First-principles data

Compound  Space group  Functional  Remark  Result  measured
KAgNb2O6  No. 160  r²SCAN  -  density 5.57 g cm⁻³; energy relative to the most stable decomposition products 19 meV/atom; atomization energy per atom 5.78 eV per atom  -
Li3Ca2Mg  No. 194  PBE  -  density 1.26 g cm⁻³; energy relative to the most stable decomposition products -7 meV/atom; atomization energy per atom 1.74 eV per atom; total density of states (TDOS) at E_F 0.83 per eV per atom  -
Cr2MoO6  No. 136  r²SCAN  -  volume per atom 10.2 Å^3/atom  -
Pd5Br2Cl8  No. 12  HSE06  -  theoretical band gap 2.02 eV  -
petedunnite (CaZnSi2O6)  C2/c  PBE  -  density 3.70 g cm⁻³; energy relative to the most stable decomposition products 38 meV/atom; atomization energy per atom 5.69 eV per atom  -
FeP2O6  No. 15  r2SCAN+U  -  volume per atom 11.7 Å^3/atom  -
Mo2RuB2  Pnnm  r²SCAN  -  magnetic moment 0.00 μ_B/atom  -
NaLi7F8  Fm-3m  HSE06  -  density 2.67 g cm⁻³; energy relative to the most stable decomposition products 33 meV/atom  -
FeGe2  I4/mcm  PBEsol+DMFT at 600 K with a fixed double counting  -  magnetic-ion character at the poorer band edge in DMFT, set to 0 if gapless or if a wide band determines the gap 0.0 %  -
LiNi4ZnGe2  No. 166  r²SCAN  -  magnetic moment 0.00 μ_B/atom  -
ErSbO4  P21/c  r²SCAN  -  formation energy per atom -2.67 eV per atom  -
Mn2O3 (manganese(III) oxide)  No. 71  r2SCAN+U  the magnetic order is undecided  highest magnetic moment on any atom 3.53 μB; μ_0M 0.00 T; absolute spin polarisation at the Fermi level 0.0 %; min(E_non-FM) − E_FM -1 meV per magnetic atom  Mn2O3 (Pbca): ordered moment 3.1 μB (for Mn, 2 K, neutron powder diffraction)